Simulation summary

Sc₅GeTe₄(100) (I4/m), 4.6 Å slab; r2SCAN+D3(BJ)-ATM+SOC; calculated band gap: 0.00 eV
PtAg₅ (P-6m2), Cu on the Ag site (CuAg) (site 2 of 3), sublattice concentration 1/20; r2SCAN meta-GGA; substitution energy: 0.36 eV
SiS2-type BeBr₂; r2SCAN+D3(BJ); lattice constant a: 5.512 Å; lattice constant b: 10.40 Å; lattice constant c: 5.527 Å [experiment: a = 5.569, b = 10.405, c = 5.543 Å (diffraction, on the paper's own axes)]
SiP (R-3m); HISS; calculated smallest direct gap: 3.179 eV [experiment: SiP (Cmc21): band gap 1.71 eV]
GeBiSbTe₄ (Cm); HSE06 hybrid DFT; calculated band gap: 0.47 eV [experiment: GeBiSbTe4 (trigonal, R-3m): band gap 0.2 eV]
In₄AlP₄Sb(11-20) (Cm), 8.4 Å slab; r2SCAN+D3(BJ); electron affinity: 3.84 eV
InGa₆P₃Sb₄ (Cm), neutral P-site vacancy (VP) (site 1 of 3), calculated in a cell of 42 atoms; r2SCAN meta-GGA; mean outward shift of the defect site's first shell of neighbours: -0.103 Å; largest shift of a host atom: 0.723 Å
HfZrPd₄In₂(11-20) (P-6m2), 6.7 Å slab; HSE06 hybrid DFT; work function: 4.35 eV
Hf₅C₃Si₂ (C2/m), neutral Si-site vacancy (VSi), calculated in a cell of 30 atoms; r2SCAN meta-GGA; mean outward shift of the defect site's first shell of neighbours: -0.022 Å; largest shift of a host atom: 0.074 Å
PtPdNi₂Ge₄ (Pm), Ga on the Pt site (GaPt), sublattice concentration 1/4; r2SCAN meta-GGA; lattice constant a: 5.479 Å; lattice constant b: 3.588 Å; lattice constant c: 6.088 Å; mean distance from the doped site to its 10 nearest neighbours: 2.751 Å; change in volume per atom: 1.199 %
L12 CrCo₃; r2SCAN meta-GGA (remark: doubtful: the cells may be in different spin or electronic states, so their differences needn't come from the stated change); net magnetic moment: 1.39 μB per atom
Co₃Pd₂Ni₃ (R3m); PET-OMat-S (machine-learned potential); formation energy: 0.07 eV per atom